| compound | symmetry | functional | estimated Ce³⁺ 5d–4f photoluminescence (PL) energy [eV] |
|---|---|---|---|
| orthorhombic CsCaI3 | Pnma, #62 | an estimate of Ce³⁺'s light (PBEsol ΔSCF and a learned potential's force constants, scaled to measurement) | 3.23 |